Computed values

| formula | symmetry | case | theory | remark | result | observed |
|---|---|---|---|---|---|---|
| AlGa3Se4Sn4 | Pm | - | r2SCAN+rVV10 | - | density ρ 5.062 g/cc; average distance from each atom to its closest neighbor 2.559 Å; cell length a 7.112 Å; unit cell dimension b 4.049 Å; lattice constant c 11.94 Å; β (conventional cell) 101.5 deg | - |
| Ta2MoWS8 | Pmm2 | - | PET-OMAD-S (machine-learned potential) | doubtful: it includes the strain energy of another functional's geometry | formation energy per atom -1.0 eV/atom | - |
| AuAgPd2In2 | P3m1 | +2% biaxial strain in the (0001) plane | PBEsol | - | DOS near E_F (about ±0.2 eV) 0.383 states/eV per atom; mean in-plane stress σ_∥ (positive = tensile) 4.887 GPa | - |
| Ge4Hf3Sb4Sc | P-1 | - | SOGGA | - | DOS near E_F (about ±0.4 eV) 0.412 states/eV per atom | - |
| InSnCrCl6 | P3 | - | r2SCAN+rVV10 | - | magnetic moment per atom 0.3 μB/atom | - |
| GeS3Sr | Pm-3m | - | MACE-MPA-0 (machine-learned potential) | - | polycrystalline longitudinal elastic wave velocity v_l 4.783 km s⁻¹; speed of sound (shear waves, polycrystal) 2.479 km s⁻¹; Debye temperature (elastic) 293.3 K | - |
| Bi6O8S | R-3 | - | LDA | - | calculated smallest valence-to-conduction band gap at the same k-point 2.150 eV | - |
| Fe6GaIn | P4/mmm | - | optB86b-vdW | - | DOS near E_F (about ±0.2 eV) 0.471 states/eV per atom; spin polarization around the Fermi energy -49.04 %; largest on-site spin moment 2.406 μB | - |
| L10 FeNi | P4/mmm | applied [001]–[110] shear of +4.5% | r2SCAN | - | DOS near E_F (about ±0.2 eV) 0.605 states/eV per atom; mean carrier speed at the Fermi energy 5.191 10⁵ m/s; spin polarization around the Fermi energy -55.77 %; largest on-site spin moment 2.957 μB; strain energy per atom 7.982 meV/atom; shearing stress 5.232 GPa | unstrained FeNi (alloy, Fm-3m): ordered moment = 2.6 μB (for Fe, neutron diffuse scattering) |
| CoPd3 | P6_3/mmc | ε_biax = +0.75% in the (0001) plane | MACE-MPA-0 (machine-learned potential) | - | strain energy per atom 1.420 meV/atom; mean in-plane stress σ_∥ (positive = tensile) 2.046 GPa | - |
| CaHPZn | P6_3mc | - | PBEsol | - | formation energy per atom -0.7 eV/atom | - |
| Fe3Ge | Fm-3m | moments aligned ferromagnetically | PBEsol+SOC | - | DOS near E_F (about ±0.2 eV) 0.768 states/eV per atom; largest on-site spin moment 2.532 μB; largest magnitude of the atomic orbital moment μ_L 0.048 μB | Fe3Ge (Pm-3m): ordered moment = 2.2 μB (for Fe, magnetization and Mossbauer spectroscopy) |
| AlAuS2 | P4_2/m | - | HSE06 | - | mean atomic volume 29 A^3/atom | - |
| Sc2LiAgS4 | Ima2 | - | HSE06 | - | mean atomic volume 19 A^3/atom | - |
| AsGaS4 | I-4 | with the lattice vectors of InAsS4 | PBEsol | - | average distance from each atom to its closest neighbor 2.215 Å; average of the 4 shortest interatomic distances from the Ga site 2.300 Å | - |
| CoFe7 | I4/mmm | - | N12 | - | mean atomic volume 11 A^3/atom | - |
| BaNO2Ta | P4/mmm | - | PBEsol | - | mean atomic volume 14 A^3/atom | - |
| La5P4Sb | C2/m | - | PET-OMat-S (machine-learned potential) | - | formation energy per atom -1.5 eV/atom | - |
| AlGaN3Sc | P3m1 | - | MACE-MPA-0+D3(BJ) (machine-learned potential) | - | B_0 237 GPa | - |
| In2SSnTe2 | P3m1 | - | PET-MAD-S 1.6 (machine-learned potential) | - | lowest zone-center optical phonon frequency (negative if imaginary) 48.09 cm^-1 | - |
| Co2FeNi | P4/mmm | - | PBEsol+DMFT | - | largest screened d-shell local moment in the paramagnetic phase 2.071 μB; largest equal-time local magnetic moment of any d shell 2.493 μB | - |
| Br6TlV | F-43m | - | HSE06 | - | mean atomic volume 35 A^3/atom | - |
| F6In2Ti | P-3m1 | - | PET-MAD-S 1.6 (machine-learned potential) | - | mean atomic volume 16 A^3/atom | - |
| Pd6ScTi | P4/mmm | ε_biax = +2% in the (001) plane | HSEsol | doubtful | DOS near E_F (about ±0.2 eV) 0.206 states/eV per atom | - |